Relaxed structures from a DFT study of Au on Sb's site in Sb2Se3 (Pnma)

They can include metastable forms and reference structures, such as a clean host or a free molecule. Learned potentials proposed many of the starting structures, and made any amorphous part.

A periodic cell (AuSb23Se36, charge +4), relaxed in r2SCAN+rVV10 with forces of up to 0.11 eV/Å left:
60
Lattice="0 0 -11.609 0 -11.9659 0 -12.0115 0 0" pbc="T T T"
Sb -4.294 -8.948 -11.23
Sb -4.245 -0.894 -11.226
Sb -4.12 -4.909 -11.112
Se -10.491 -5.211 -10.893
Se -0.179 -0.426 -10.942
Se -10.686 -9.366 -10.628
Se -6.606 -4.922 -10.356
Se -6.656 -8.87 -10.139
Se -6.585 -0.974 -10.128
Sb -11.755 -7.184 -9.583
Se -3.361 -10.872 -9.501
Se -3.437 -6.886 -9.414
Se -3.386 -2.977 -9.429
Sb -11.761 -3.336 -9.328
Au -11.964 -10.837 -9.024
Se -9.459 -2.975 -8.175
Se -9.462 -7.109 -8.089
Sb -5.499 -10.891 -7.858
Sb -5.564 -2.907 -7.785
Sb -5.555 -6.925 -7.739
Se -8.971 -10.994 -7.577
Se -0.582 -0.811 -7.477
Se -0.553 -4.987 -7.405
Se -0.532 -9.062 -7.247
Se -4.343 -8.888 -6.469
Se -4.359 -0.952 -6.506
Sb -10.121 -5.144 -6.391
Se -4.414 -4.885 -6.395
Sb -10.261 -1.074 -6.22
Sb -10.166 -8.929 -6.089
Se -7.555 -10.961 -5.598
Sb -1.739 -10.993 -5.375
Se -7.533 -2.97 -5.29
Se -7.498 -6.929 -5.219
Sb -1.888 -3.164 -5.222
Sb -1.791 -7.086 -5.061
Se -11.298 -6.921 -4.384
Se -11.406 -3.073 -4.363
Se -11.343 -11.023 -4.343
Sb -6.342 -4.92 -3.873
Sb -6.556 -1.038 -3.796
Sb -6.47 -8.815 -3.652
Se -2.514 -1.082 -3.592
Se -2.401 -9.073 -3.391
Se -2.428 -5.061 -3.389
Sb -0.111 -1.204 -2.488
Se -8.577 -4.909 -2.31
Se -8.7 -0.878 -2.277
Se -8.669 -9.003 -2.245
Sb -0.14 -9.031 -1.756
Se -5.444 -7.035 -1.79
Se -5.476 -2.789 -1.761
Sb -0.059 -5.094 -1.735
Se -5.405 -10.914 -1.489
Se -1.535 -11.099 -0.807
Se -1.264 -2.98 -0.744
Se -1.478 -7.048 -0.582
Sb -7.755 -6.874 -0.514
Sb -7.787 -2.942 -0.537
Sb -7.756 -10.898 -0.354

A periodic cell (AuSb23Se36, charge +4), relaxed in r2SCAN+rVV10 with forces of up to 0.23 eV/Å left:
60
Lattice="0 0 -11.609 0 -11.9659 0 -12.0115 0 0" pbc="T T T"
Sb -4.267 -0.87 -11.323
Sb -4.257 -8.84 -11.237
Se -10.461 -5.146 -10.99
Sb -4.208 -4.824 -11.042
Se -10.655 -0.856 -10.773
Se -10.59 -9.362 -10.722
Se -6.668 -4.919 -10.135
Se -6.577 -8.906 -10.016
Se -6.558 -0.799 -10.042
Sb -11.723 -7.21 -9.612
Sb -11.768 -2.997 -9.612
Se -3.297 -10.844 -9.539
Se -3.485 -2.871 -9.354
Se -3.474 -6.868 -9.33
Au -11.557 -11.091 -9.171
Sb -5.486 -10.843 -8.115
Se -9.5 -7.075 -8.1
Se -9.527 -3.123 -8.137
Sb -5.684 -6.884 -7.827
Sb -5.709 -2.834 -7.803
Se -0.586 -0.895 -7.712
Se -0.528 -9.325 -7.633
Se -0.672 -5.084 -7.344
Se -8.013 -11.242 -7.243
Se -4.62 -0.782 -6.457
Se -4.68 -8.983 -6.447
Sb -10.249 -5.104 -6.376
Se -4.54 -4.819 -6.423
Sb -10.398 -1.28 -6.28
Sb -10.364 -8.94 -6.206
Sb -1.827 -6.983 -5.439
Sb -1.844 -3.184 -5.403
Sb -1.872 -11.064 -5.239
Se -7.618 -2.896 -5.2
Se -7.57 -6.855 -5.141
Se -7.834 -10.924 -4.979
Se -11.374 -7.164 -4.513
Se -11.367 -2.99 -4.506
Se -11.451 -11.082 -4.334
Sb -6.345 -4.87 -3.913
Sb -6.405 -0.998 -3.805
Se -2.364 -5.096 -3.656
Se -2.583 -9.004 -3.582
Sb -6.402 -8.69 -3.588
Se -2.57 -1.153 -3.551
Se -8.655 -8.891 -2.207
Se -8.545 -4.838 -2.235
Se -8.61 -0.898 -2.226
Sb -0.415 -9.128 -1.986
Sb -0.371 -1.02 -1.986
Se -5.415 -6.888 -1.627
Sb -0.046 -5.105 -1.623
Se -5.415 -10.848 -1.482
Se -5.412 -2.863 -1.486
Se -1.643 -11.056 -0.692
Se -1.546 -7.046 -0.677
Se -1.512 -3.13 -0.687
Sb -7.795 -2.9 -0.459
Sb -7.83 -10.877 -0.425
Sb -7.777 -6.772 -0.448

A periodic cell (AuSb23Se36, charge +3, atomic moments summing to 0.7 μB), relaxed in r2SCAN+rVV10 with forces of up to 0.13 eV/Å left:
60
Lattice="0 0 -11.609 0 -11.9659 0 -12.0115 0 0" pbc="T T T"
Sb -4.294 -8.975 -11.262
Sb -4.289 -0.925 -11.251
Sb -4.177 -4.949 -11.078
Se -10.477 -5.023 -10.993
Se -10.601 -9.279 -10.664
Se -10.736 -0.735 -10.743
Se -6.644 -4.961 -10.259
Se -6.642 -8.914 -10.133
Se -6.628 -0.976 -10.113
Sb -11.68 -7.07 -9.567
Sb -11.737 -2.949 -9.586
Se -3.362 -10.928 -9.496
Se -3.436 -6.933 -9.392
Se -3.434 -2.978 -9.392
Au -11.59 -10.983 -9.116
Se -9.477 -6.969 -8.059
Se -9.521 -3.016 -8.093
Sb -5.514 -10.92 -7.948
Sb -5.592 -6.954 -7.778
Sb -5.619 -2.924 -7.796
Se -0.505 -0.798 -7.562
Se -8.781 -10.994 -7.491
Se -0.464 -9.184 -7.53
Se -0.68 -5.008 -7.304
Se -4.437 -8.93 -6.459
Se -4.46 -0.949 -6.479
Se -4.471 -4.915 -6.408
Sb -10.285 -5 -6.308
Sb -10.205 -8.895 -6.153
Sb -10.259 -1.125 -6.179
Sb -1.758 -10.969 -5.358
Se -7.737 -10.98 -5.274
Sb -1.762 -6.893 -5.303
Sb -1.825 -3.107 -5.29
Se -7.558 -6.968 -5.208
Se -7.565 -2.995 -5.232
Se -11.354 -7.002 -4.369
Se -11.403 -2.986 -4.372
Se -11.381 -10.99 -4.334
Sb -6.362 -4.974 -3.878
Sb -6.477 -1.093 -3.76
Sb -6.463 -8.854 -3.716
Se -2.486 -8.979 -3.559
Se -2.521 -1.012 -3.571
Se -2.453 -5.01 -3.525
Se -8.572 -4.95 -2.293
Se -8.658 -8.985 -2.234
Se -8.657 -0.944 -2.246
Sb -0.319 -0.985 -2.075
Sb -0.323 -9.015 -1.992
Sb -0.118 -5.005 -1.754
Se -5.454 -7.029 -1.696
Se -5.454 -2.891 -1.68
Se -5.432 -10.943 -1.467
Se -1.569 -10.993 -0.756
Se -1.499 -6.975 -0.659
Se -1.474 -3.001 -0.683
Sb -7.79 -6.918 -0.481
Sb -7.79 -2.996 -0.49
Sb -7.822 -10.95 -0.377

A periodic cell (AuSb23Se36, charge +3, atomic moments summing to 0.7 μB), relaxed in r2SCAN+rVV10 with forces of up to 0.18 eV/Å left:
60
Lattice="0 0 -11.609 0 -11.9659 0 -12.0115 0 0" pbc="T T T"
Sb -4.28 -8.976 -11.261
Sb -4.256 -0.94 -11.28
Sb -4.207 -4.953 -11.148
Se -11.17 -9.623 -10.88
Se -10.559 -5.091 -10.906
Se -10.52 -0.964 -10.705
Se -6.68 -4.958 -10.329
Se -6.614 -0.998 -10.202
Se -6.622 -8.931 -10.148
Sb -11.75 -2.99 -9.678
Se -3.347 -10.946 -9.538
Sb -11.975 -7.014 -9.492
Se -3.458 -3.004 -9.453
Se -3.48 -6.897 -9.436
Au -11.679 -11.233 -8.994
Se -9.602 -7.114 -8.186
Se -9.527 -3.067 -8.067
Sb -5.472 -10.919 -7.863
Sb -5.628 -6.942 -7.764
Sb -5.584 -2.909 -7.77
Se -8.985 -11.031 -7.53
Se -0.58 -9.222 -7.399
Se -0.719 -5.021 -7.315
Se -0.55 -0.944 -7.283
Se -4.369 -8.896 -6.513
Se -4.32 -0.978 -6.498
Sb -10.259 -5.069 -6.423
Se -4.454 -4.925 -6.426
Sb -10.276 -8.956 -6.172
Sb -10.219 -1.21 -6.115
Se -7.512 -10.982 -5.571
Sb -1.73 -11.001 -5.306
Se -7.564 -6.958 -5.272
Sb -1.862 -6.86 -5.334
Se -7.522 -2.985 -5.245
Sb -1.79 -2.996 -5.11
Se -11.435 -6.95 -4.413
Se -11.355 -10.959 -4.237
Se -11.343 -3.04 -4.248
Sb -6.389 -4.991 -3.857
Sb -6.468 -1.071 -3.769
Sb -6.549 -8.862 -3.734
Se -2.542 -8.967 -3.521
Se -2.477 -4.978 -3.471
Se -2.411 -0.925 -3.341
Se -8.719 -9.017 -2.28
Sb -0.232 -8.728 -2.34
Se -8.611 -4.968 -2.308
Se -8.646 -0.899 -2.297
Sb -0.071 -0.992 -1.97
Se -5.509 -7.075 -1.755
Se -5.48 -2.863 -1.771
Sb -0.16 -4.955 -1.706
Se -5.431 -10.923 -1.51
Se -1.519 -6.917 -0.66
Se -1.433 -2.926 -0.608
Se -0.979 -10.605 -0.468
Sb -7.82 -6.92 -0.511
Sb -7.804 -2.957 -0.515
Sb -7.794 -10.96 -0.391

A periodic cell (AuSb23Se36, charge +2), relaxed in r2SCAN+rVV10 with forces of up to 0.13 eV/Å left:
60
Lattice="0 0 -11.609 0 -11.9659 0 -12.0115 0 0" pbc="T T T"
Sb -4.264 -8.948 -11.273
Sb -4.246 -0.929 -11.273
Sb -4.194 -4.947 -11.084
Se -10.46 -5.04 -11.016
Se -10.627 -0.768 -10.769
Se -10.544 -9.28 -10.708
Se -6.649 -4.963 -10.223
Se -6.609 -8.935 -10.131
Se -6.588 -0.964 -10.125
Sb -11.669 -7.115 -9.588
Sb -11.696 -2.944 -9.611
Se -3.313 -10.93 -9.518
Se -3.457 -6.945 -9.381
Se -3.445 -2.969 -9.383
Au -11.518 -11.001 -9.156
Se -9.47 -6.992 -8.081
Se -9.485 -3.042 -8.108
Sb -5.498 -10.917 -8.039
Sb -5.629 -6.951 -7.79
Sb -5.63 -2.919 -7.803
Se -0.455 -9.228 -7.597
Se -0.473 -0.801 -7.631
Se -8.549 -10.943 -7.375
Se -0.648 -5.001 -7.344
Se -4.513 -8.945 -6.451
Se -4.523 -0.926 -6.463
Se -4.492 -4.928 -6.425
Sb -10.265 -5.019 -6.318
Sb -10.238 -8.881 -6.17
Sb -10.247 -1.158 -6.224
Sb -1.816 -6.866 -5.379
Sb -1.813 -10.973 -5.307
Sb -1.824 -3.063 -5.328
Se -7.574 -6.976 -5.204
Se -7.563 -3.01 -5.208
Se -7.905 -11 -5.067
Se -11.42 -10.991 -4.351
Se -11.399 -7.007 -4.439
Se -11.386 -2.966 -4.444
Sb -6.361 -4.998 -3.856
Sb -6.439 -8.881 -3.76
Sb -6.415 -1.113 -3.771
Se -2.527 -8.932 -3.596
Se -2.448 -4.982 -3.586
Se -2.518 -1.042 -3.552
Se -8.552 -4.955 -2.275
Se -8.626 -8.983 -2.238
Se -8.602 -0.947 -2.244
Sb -0.36 -9.034 -2.028
Sb -0.317 -0.942 -1.979
Se -5.416 -7.002 -1.654
Sb -0.11 -4.993 -1.728
Se -5.421 -2.93 -1.634
Se -5.391 -10.937 -1.487
Se -1.59 -10.969 -0.737
Se -1.517 -6.964 -0.689
Se -1.499 -3.003 -0.667
Sb -7.765 -6.93 -0.485
Sb -7.766 -2.991 -0.471
Sb -7.788 -10.949 -0.403

A periodic cell (AuSb23Se36, charge +2), relaxed in r2SCAN+rVV10 with forces of up to 0.11 eV/Å left:
60
Lattice="0 0 -11.609 0 -11.9659 0 -12.0115 0 0" pbc="T T T"
Sb -4.134 -8.941 -11.188
Sb -4.268 -4.957 -11.18
Sb -4.234 -0.982 -11.148
Se -10.459 -1.307 -10.996
Se -10.554 -8.632 -10.786
Se -10.616 -5.01 -10.767
Au -11.37 -10.994 -10.656
Se -6.495 -8.983 -10.131
Se -6.634 -4.984 -10.078
Se -6.608 -0.995 -10.084
Sb -11.881 -2.984 -9.602
Se -3.395 -10.961 -9.36
Se -9.489 -10.127 -9.274
Se -3.433 -6.966 -9.331
Sb 0 -6.873 -9.253
Se -3.449 -2.995 -9.335
Se -9.626 -6.936 -7.958
Se -9.63 -3.004 -8.012
Sb -5.568 -10.93 -7.823
Sb -5.604 -6.951 -7.758
Sb -5.612 -2.976 -7.778
Se -0.736 -9.064 -7.318
Se -0.727 -0.933 -7.211
Se -0.681 -4.969 -7.123
Se -4.477 -8.948 -6.368
Se -4.466 -4.96 -6.357
Se -4.474 -0.963 -6.39
Sb -10.429 -8.922 -6.2
Sb -10.207 -4.974 -6.232
Sb -10.426 -1.187 -6.117
Sb -1.793 -7.008 -5.362
Sb -1.834 -11.051 -5.322
Sb -1.836 -2.978 -5.272
Se -7.636 -11.01 -5.227
Se -7.579 -7.004 -5.198
Se -7.574 -3.03 -5.187
Se -11.325 -7.131 -4.364
Se -11.338 -2.959 -4.335
Se -11.46 -10.985 -4.205
Sb -6.444 -9.028 -3.885
Sb -6.419 -1.002 -3.873
Sb -6.412 -5.016 -3.798
Se -2.569 -8.983 -3.471
Se -2.313 -5.037 -3.496
Se -2.532 -1.028 -3.427
Se -8.562 -8.987 -2.209
Sb -0.299 -9.049 -2.244
Se -8.567 -5 -2.184
Se -8.532 -0.991 -2.219
Sb -0.251 -1.145 -2.016
Sb -0.213 -5.053 -1.674
Se -5.249 -10.969 -1.534
Se -5.336 -6.978 -1.504
Se -5.348 -3.007 -1.484
Se -1.304 -11.085 -0.583
Se -1.557 -3.056 -0.589
Se -1.401 -7.065 -0.536
Sb -7.606 -10.973 -0.443
Sb -7.7 -6.998 -0.443
Sb -7.722 -2.983 -0.42

A periodic cell (AuSb23Se36, charge -1, atomic moments summing to 0.7 μB), relaxed in r2SCAN+rVV10:
60
Lattice="0 0 -11.609 0 -11.9659 0 -12.0115 0 0" pbc="T T T"
Sb -4.231 -8.942 -11.165
Sb -4.288 -4.963 -11.192
Sb -4.234 -0.977 -11.159
Se -10.354 -8.646 -11.093
Se -10.401 -1.372 -11.098
Se -10.541 -5.027 -10.913
Au -11.075 -10.982 -10.322
Se -6.63 -8.961 -10.124
Se -6.651 -4.981 -10.082
Se -6.634 -0.994 -10.128
Sb -11.773 -7.007 -9.693
Sb -11.795 -3.035 -9.712
Se -3.461 -10.957 -9.349
Se -3.477 -6.975 -9.348
Se -3.475 -2.967 -9.349
Se -9.628 -10.979 -8.208
Se -9.614 -6.977 -8.006
Se -9.619 -3.024 -8.045
Sb -5.653 -10.931 -7.819
Sb -5.648 -6.932 -7.777
Sb -5.644 -2.962 -7.773
Se -0.758 -9.017 -7.229
Se -0.748 -4.981 -7.151
Se -0.755 -0.968 -7.217
Se -4.481 -8.945 -6.423
Se -4.466 -4.945 -6.413
Sb -10.329 -0.968 -6.387
Se -4.481 -0.943 -6.42
Sb -10.349 -9.043 -6.338
Sb -10.328 -5.006 -6.218
Sb -1.758 -7.028 -5.349
Sb -1.755 -2.92 -5.334
Se -7.571 -11.001 -5.188
Sb -1.778 -10.958 -5.241
Se -7.555 -7.015 -5.177
Se -7.555 -3.019 -5.181
Se -11.387 -7.016 -4.284
Se -11.4 -10.972 -4.215
Se -11.405 -2.973 -4.241
Sb -6.356 -9.007 -3.863
Sb -6.359 -1.022 -3.862
Sb -6.407 -5.011 -3.783
Se -2.547 -4.99 -3.516
Se -2.527 -9.01 -3.404
Se -2.521 -0.939 -3.388
Se -8.519 -8.97 -2.258
Se -8.591 -4.988 -2.244
Se -8.518 -1 -2.248
Sb -0.271 -8.921 -1.971
Sb -0.401 -4.989 -2.021
Sb -0.247 -1.043 -1.995
Se -5.348 -10.964 -1.512
Se -5.332 -6.96 -1.504
Se -5.344 -2.999 -1.508
Se -1.557 -6.972 -0.578
Se -1.539 -2.993 -0.604
Sb -7.717 -10.964 -0.456
Se -1.117 -10.966 -0.352
Sb -7.748 -7.001 -0.446
Sb -7.751 -2.978 -0.439

A periodic cell (AuSb23Se36, charge +1, atomic moments summing to 0.7 μB), relaxed in r2SCAN+rVV10 with forces of up to 0.14 eV/Å left:
60
Lattice="0 0 -11.609 0 -11.9659 0 -12.0115 0 0" pbc="T T T"
Sb -4.324 -8.987 -11.261
Sb -4.309 -0.904 -11.258
Sb -4.228 -4.941 -11.116
Se -10.457 -5.058 -10.995
Se -10.564 -9.202 -10.754
Se -10.584 -0.851 -10.777
Se -6.696 -4.962 -10.287
Se -6.69 -8.918 -10.156
Se -6.68 -0.998 -10.164
Sb -11.634 -7.09 -9.578
Sb -11.63 -2.962 -9.587
Se -3.421 -10.932 -9.495
Se -3.479 -6.909 -9.424
Se -3.472 -2.997 -9.422
Au -11.457 -11.003 -9.141
Se -9.476 -7.01 -8.005
Se -9.468 -3.044 -8.02
Sb -5.554 -10.907 -7.859
Sb -5.615 -6.931 -7.79
Sb -5.616 -2.916 -7.789
Se -8.987 -10.994 -7.523
Se -0.477 -0.861 -7.462
Se -0.473 -9.173 -7.435
Se -0.637 -5.005 -7.258
Se -4.385 -8.897 -6.523
Se -4.376 -0.964 -6.53
Se -4.467 -4.916 -6.43
Sb -10.261 -5.036 -6.229
Sb -10.246 -8.927 -6.092
Sb -10.25 -1.154 -6.12
Se -7.507 -10.987 -5.497
Sb -1.734 -10.98 -5.311
Sb -1.753 -6.928 -5.343
Sb -1.752 -3.044 -5.317
Se -7.529 -6.973 -5.214
Se -7.53 -2.988 -5.222
Se -11.374 -11.002 -4.251
Se -11.382 -7.006 -4.318
Se -11.379 -3.011 -4.3
Sb -6.368 -4.983 -3.833
Sb -6.509 -8.874 -3.69
Sb -6.51 -1.066 -3.737
Se -2.51 -8.963 -3.559
Se -2.482 -4.991 -3.562
Se -2.498 -1.031 -3.528
Se -8.702 -9.006 -2.261
Se -8.6 -4.961 -2.319
Se -8.686 -0.919 -2.27
Sb -0.383 -9.02 -1.92
Sb -0.35 -0.961 -1.906
Sb -0.241 -4.993 -1.828
Se -5.509 -7.058 -1.716
Se -5.506 -2.873 -1.704
Se -5.451 -10.938 -1.467
Se -1.606 -10.972 -0.638
Se -1.555 -6.954 -0.628
Se -1.524 -3.016 -0.607
Sb -7.86 -6.933 -0.488
Sb -7.852 -2.971 -0.492
Sb -7.843 -10.944 -0.343

A periodic cell (AuSb47Se72, charge -1, atomic moments summing to 0.7 μB), relaxed in r2SCAN+rVV10:
120
Lattice="0 11.9659 11.609 0 11.9659 -11.609 -12.0115 0 11.609" pbc="T T T"
Se -0.709 10.969 -7.368
Se -0.701 14.955 -7.364
Sb -1.732 9.051 -5.492
Sb -1.747 12.965 -5.459
Sb -6.331 10.947 -3.835
Se -2.553 7.026 -3.555
Se -2.542 10.988 -3.611
Se -2.538 14.939 -3.609
Se -8.514 10.957 -2.265
Sb -0.402 7.07 -2.026
Sb -0.411 11.001 -2.047
Sb -0.404 14.912 -2.044
Sb -0.399 18.844 -2.023
Sb -0.269 3.087 -1.913
Se -5.346 8.964 -1.508
Se -5.381 12.965 -1.492
Se -5.345 16.968 -1.508
Se -1.542 5.078 -0.609
Se -1.558 9.045 -0.619
Se -1.558 12.963 -0.629
Se -1.553 16.874 -0.615
Se -1.537 20.851 -0.617
Sb -7.757 9 -0.445
Sb -7.756 12.961 -0.446
Sb -4.273 7.006 0.43
Sb -4.271 10.975 0.443
Sb -4.272 14.971 0.44
Sb -4.277 18.94 0.43
Se -10.421 10.625 0.526
Au -11.245 12.966 1.377
Se -6.645 6.981 1.505
Se -6.674 10.969 1.473
Se -6.676 14.958 1.475
Se -3.474 5.002 2.256
Se -3.492 8.995 2.252
Se -3.499 12.969 2.253
Se -3.494 16.943 2.253
Se -3.476 20.938 2.259
Se -9.629 12.963 3.341
Se -9.539 8.917 3.544
Se -9.536 17.012 3.548
Sb -5.656 5.018 3.804
Sb -5.654 8.993 3.84
Sb -5.654 16.958 3.844
Sb -5.657 20.936 3.802
Sb -5.658 12.976 3.852
Se -0.68 7.051 4.402
Se -0.652 10.986 4.41
Se -0.649 14.933 4.406
Se -0.68 18.874 4.399
Se -4.486 3.011 5.165
Se -4.463 7.011 5.177
Sb -10.304 11.018 5.187
Se -4.464 10.99 5.2
Sb -10.298 14.914 5.193
Se -4.464 14.956 5.202
Se -4.462 18.939 5.178
Se -4.485 22.938 5.162
Sb -10.292 7.014 5.412
Sb -10.292 18.918 5.415
Sb -1.729 4.907 6.116
Sb -1.757 16.971 6.343
Se -7.526 0.991 6.447
Se -7.533 4.994 6.441
Sb -1.76 8.949 6.351
Se -7.549 8.974 6.423
Se -7.575 12.96 6.416
Sb -1.755 12.961 6.439
Se -7.548 16.937 6.425
Se -7.534 20.919 6.44
Se -11.394 9.02 7.249
Se -11.401 12.962 7.234
Se -11.387 16.905 7.244
Se -11.385 5.006 7.394
Sb -6.332 2.992 7.773
Sb -6.364 6.985 7.809
Sb -6.378 10.969 7.769
Sb -6.373 14.94 7.778
Sb -6.362 18.922 7.806
Se -2.552 6.93 8.056
Se -2.533 11.006 8.228
Se -2.533 14.925 8.227
Se -8.517 3.003 9.345
Se -8.542 7.005 9.354
Se -8.537 10.976 9.364
Se -8.535 14.946 9.366
Se -8.54 18.918 9.353
Sb -0.265 10.867 9.69
Se -5.356 8.979 10.119
Se -5.342 12.966 10.108
Se -5.357 16.953 10.12
Sb -7.724 12.958 11.149
Sb -7.759 4.955 11.165
Sb -7.742 8.966 11.159
Sb -7.744 16.954 11.159
Se -1.153 12.964 11.279
Se -10.415 3.336 12.133
Sb -4.227 10.973 12.074
Sb -4.227 14.974 12.072
Se -10.47 7.116 12.245
Se -10.461 18.806 12.246
Se -10.45 11.019 12.271
Se -10.446 14.907 12.277
Se -6.649 6.984 13.116
Se -6.61 10.972 13.116
Se -6.61 14.961 13.113
Sb -11.696 5.119 13.498
Sb -11.7 20.809 13.497
Sb -11.64 9.072 13.623
Sb -11.638 16.862 13.627
Sb -11.645 12.968 13.666
Se -3.457 12.974 13.872
Se -9.505 9.003 15.225
Se -9.496 12.961 15.245
Se -9.502 16.925 15.228
Sb -5.65 12.978 15.388
Sb -10.287 10.972 17.042
Sb -10.284 14.961 17.043
Se -11.388 8.957 19.013
Se -11.36 12.967 19.039

A periodic cell (AuSb47Se72, charge +3, atomic moments summing to 0.7 μB), relaxed in r2SCAN+rVV10:
120
Lattice="0 11.9659 11.609 0 11.9659 -11.609 -12.0115 0 11.609" pbc="T T T"
Se -0.445 11.165 -7.564
Se -0.451 14.733 -7.571
Sb -1.827 8.839 -5.266
Sb -1.795 12.947 -5.208
Sb -6.439 11.008 -3.828
Se -2.533 6.953 -3.547
Se -2.56 10.951 -3.514
Se -2.553 14.946 -3.512
Se -8.579 11.024 -2.21
Sb -0.419 2.916 -1.968
Sb -0.324 10.936 -1.975
Sb -0.32 14.941 -1.952
Sb -0.304 6.914 -1.91
Sb -0.292 18.96 -1.874
Se -5.398 9.009 -1.502
Se -5.389 16.945 -1.508
Se -5.386 12.981 -1.437
Se -1.546 8.932 -0.653
Se -1.524 12.946 -0.657
Se -1.562 4.958 -0.63
Se -1.554 16.958 -0.642
Se -1.555 20.924 -0.634
Sb -7.768 9.004 -0.433
Sb -7.794 12.976 -0.374
Sb -4.289 11.006 0.385
Sb -4.295 14.967 0.399
Sb -4.237 7.026 0.505
Sb -4.258 18.953 0.517
Se -10.625 11.219 0.905
Se -6.681 6.924 1.396
Se -6.624 10.965 1.532
Se -6.635 14.987 1.537
Se -3.508 4.964 2.235
Se -3.477 8.927 2.224
Se -3.372 12.982 2.166
Se -3.487 17.038 2.229
Se -3.514 20.992 2.245
Au -11.552 12.949 2.475
Se -9.473 8.918 3.575
Se -9.465 16.967 3.563
Sb -5.666 4.971 3.833
Sb -5.651 8.975 3.841
Sb -5.507 12.986 3.754
Sb -5.66 16.994 3.849
Sb -5.685 21.004 3.82
Se -8.835 12.906 4.116
Se -0.661 6.951 4.305
Se -0.68 10.95 4.278
Se -0.682 14.931 4.281
Se -0.676 18.931 4.304
Se -4.4 10.91 5.115
Se -4.401 15.055 5.114
Se -4.482 2.968 5.159
Se -4.473 6.94 5.178
Se -4.485 19.038 5.172
Se -4.49 22.999 5.152
Sb -10.271 18.985 5.329
Sb -10.302 6.89 5.35
Sb -10.231 15.043 5.444
Sb -10.221 10.845 5.454
Se -7.501 12.966 6.134
Sb -1.727 8.972 6.192
Sb -1.756 12.921 6.214
Sb -1.73 16.87 6.201
Sb -1.807 5.069 6.337
Se -7.62 1.005 6.397
Se -7.586 4.923 6.399
Se -7.51 8.887 6.399
Se -7.515 17.044 6.412
Se -7.599 21.023 6.398
Se -11.382 16.916 7.235
Se -11.376 4.934 7.283
Se -11.413 8.958 7.263
Se -11.374 12.947 7.311
Sb -6.441 2.968 7.784
Sb -6.352 6.882 7.772
Sb -6.371 19.058 7.762
Sb -6.425 10.82 7.861
Sb -6.429 15.135 7.92
Se -2.535 10.93 8.028
Se -2.539 14.936 8.033
Se -2.515 6.958 8.057
Se -8.555 6.911 9.307
Se -8.631 10.991 9.278
Se -8.646 14.95 9.296
Se -8.564 19.034 9.323
Se -8.583 2.964 9.405
Sb -0.412 10.991 9.631
Se -5.461 9.061 9.868
Se -5.469 16.886 9.873
Se -5.425 12.977 10.092
Se -1.641 12.931 10.967
Sb -7.812 8.951 11.068
Sb -7.822 17.007 11.095
Sb -7.762 4.989 11.167
Sb -7.799 12.974 11.177
Sb -4.323 11.039 12.024
Sb -4.322 14.924 12.028
Se -10.48 6.934 12.184
Se -10.503 10.933 12.192
Se -10.512 14.96 12.195
Se -10.495 18.959 12.199
Se -10.616 2.706 12.504
Se -6.694 7.062 13.02
Se -6.723 10.969 13.023
Se -6.724 14.978 13.025
Sb -11.676 8.919 13.541
Sb -11.656 4.889 13.65
Sb -11.67 12.945 13.554
Sb -11.684 16.979 13.561
Sb -11.668 21.019 13.683
Se -3.56 12.979 13.82
Se -9.509 8.963 15.118
Se -9.51 12.949 15.115
Se -9.51 16.935 15.127
Sb -5.738 12.989 15.453
Sb -10.299 10.942 16.945
Sb -10.295 14.92 16.931
Se -11.371 8.985 18.875
Se -11.397 12.941 18.883
